Formula & Space group & Method & Remark & Calculated band gap [eV] & experiment \\
\hline
Cs4Ti3S14 & C2/c & HSE06 & - & 2.28 & - \\
Ca5Cu3 & I4/mcm & r²SCAN & - & 0.00 & - \\
Li3HoSb2 & P-3m1 & HSE06 & 4f levels left out & 0.14 & - \\
Cs2Na2ThO4 & C2/m & HSE06 & - & 3.62 & - \\
ZnAl2TeSe3 & P1 & r2SCAN+rVV10 & - & 2.39 & - \\
Ba2NbF8 & Cm & HSE06 & - & 2.30 & - \\
La9CSb5O4 & P4/n & HSE06 & - & 0.00 & - \\
Cr3AlC & Pm-3m & r²SCAN & - & 0.00 & - \\
Ca4C3S & P1 & HSE06 & - & 0.23 & - \\
Sc2ZnSn2 & P4/mbm & HSE06 & - & 0.00 & - \\
C6H9F6NdO9 & P-1 & HSE06 & 4f levels left out & 6.41 & - \\
Na2PbUTe4 & P2/m & HSE06 & - & 1.33 & - \\
RbMoCl6 & Cm & HSE06 & - & 1.49 & - \\
K2LiSnF6 & R-3m & r²SCAN & - & 2.62 & - \\
tin monoxide & Cmce & HSE06 & - & 2.09 & SnO (P4/nmm): band gap = 0.7 eV \\
RbPtF6 & P-1 & HSE06 & - & 1.54 & - \\
Y4GeSe2S & P2/m & HSE06 & - & 0.00 & - \\
magnesium hafnate & R-3 & HSE06 & - & 6.76 & - \\
CdHCl3 & P21/m & HSE06 & - & 5.05 & - \\
Pb2(IO3)(PO4) & P21/c & HSE06 & - & 4.58 & - \\
CeTeSe & Immm & HSE06 & - & 0.00 & - \\
La3Re2O10 & C2/m & HSE06 & - & 1.26 & - \\
Sc4Mg3Pd & P4/mmm & r²SCAN & - & 0.00 & - \\
ordered Ag2Te0.5Se0.5 & C2/c & r²SCAN & - & 0.00 & - \\
Ca2BeMnO5 & Cmc21 & r2SCAN+U & - & 1.72 & - \\
Bi4(P2S6)3 & P21/c & r2SCAN+rVV10 & - & 1.97 & - \\
Zn3AsBr3 & Pm & HSE06 & - & 2.16 & - \\
LiCa2RuO6 & P21/c & r²SCAN & - & 0.00 & - \\
SrGeOS2 & P212121 & HSE06 & - & 4.39 & band gap = 3.9 eV (298 K, UV-vis diffuse reflectance) \\
diphosphorus trisulfide & Pmn21 & HSE06 & - & 3.20 & - \\
CaSi(BO3)2 & R-3 & HSE06 & - & 7.86 & - \\
titanite-type NaFe(AsO4)F & - & HSE06 & - & 3.83 & - \\